TaVSi in Pnma by HSE (remark: doubtful: it includes the strain energy of another functional's geometry) => ΔHf -0.78 eV per atom
InSbSe3 in Cmc2_1, nanosheet, 2-layer-thick film by HSE06+D3 => calculated direct band gap 1.475 eV; vs expt.: bulk InSbSe3 (Pnma): band gap 0.92 eV (optical measurement)